Calculated properties

Task: estimate the DD-RSH-CAM with spin-orbit coupling result for Ga4 In2 O9 [P-3c1].
Answer: computed excess of the least direct gap over the band gap by DD-RSH-CAM 0.06 eV

Q: What does r2SCAN+rVV10 give for GeCN3H6I3 [P2_1/c]?
A: The density is 3.37 g/cm³, the energy above competing phases is 30 meV/atom and the cohesive energy is 3.54 eV/atom.

Q: What does r2SCAN+rVV10 give for In1 Ta3 [P4/nmm]?
A: The computed band gap is 0.00 eV.

Task: estimate the r2SCAN+rVV10 result for Li6 O7 V2 [C2/c].
Answer: net magnetic moment 0.13 μB per atom

Q: What does r2SCAN meta-GGA give for the (110) surface of PbPo [Fm-3m]?
A: The surface energy is 0.26 J/m².

Q: What does RPBE give for Au5 Ga1 Zn1 [Cmcm]?
A: The adsorption energy of O by RPBE is 1.561 eV, the adsorption energy of OOH by RPBE is 3.54 eV and the adsorption energy of O less that of OOH by RPBE is -1.98 eV.

Experiment gives O2 Si1 (amorphous, fused silica) a band gap of 9.0 eV (298 K).
Task: estimate the HSE06 hybrid DFT result for O2 Si1 [C2/m].
Answer: computed band gap 7.68 eV

Experiment gives NaNbO3 (orthorhombic perovskite, Pbcm) a formation enthalpy of -1299 kJ/mol (powder, 298 K, oxide melt solution calorimetry with thermochemical cycle).
Task: estimate the r2SCAN+rVV10 result for Q-phase NaNbO3.
Answer: formation energy -2.80 eV per atom

Task: estimate the r2SCANh result for Bi8In7AlO24 [P1].
Answer: volume 13.9 Å³ per atom

In experiments on S4 Si1 Sr2 (P21/m), the band gap is 4.35 eV (monoclinic P21/m, powder, diffuse reflectance).
Task: estimate the r2SCAN+rVV10 result for S4 Si1 Sr2 [P2_1/m].
Answer: computed band gap 3.34 eV

Task: estimate the G0W0@r2SCAN result for As3 Ga2 In1 [Cc].
Answer: computed band gap by G0W0 1.02 eV

In the lab, SiC (3C, F-43m) shows a smallest direct gap of 6.0 eV (298 K).
Task: estimate the HSE06 hybrid DFT result for 4H-SiC.
Answer: computed least direct gap 4.38 eV

Task: estimate the optB86b-vdW result for Pd2S3 [Pmmn].
Answer: net magnetic moment 0.00 μB per atom

Q: What does r2SCAN meta-GGA give for Si1 Te31 Zr32 [Cm]?
A: The shear modulus is 49 GPa and the Young's modulus is 125 GPa.

Q: What does r2SCAN meta-GGA give for Ra4OF6 [P42/nmc]?
A: The net magnetic moment is 0.00 μB per atom.

Task: estimate the r2SCAN+rVV10 result for a (131)-oriented Ga1 Se5 Y6 surface [C2/m].
Answer: work function 2.84 eV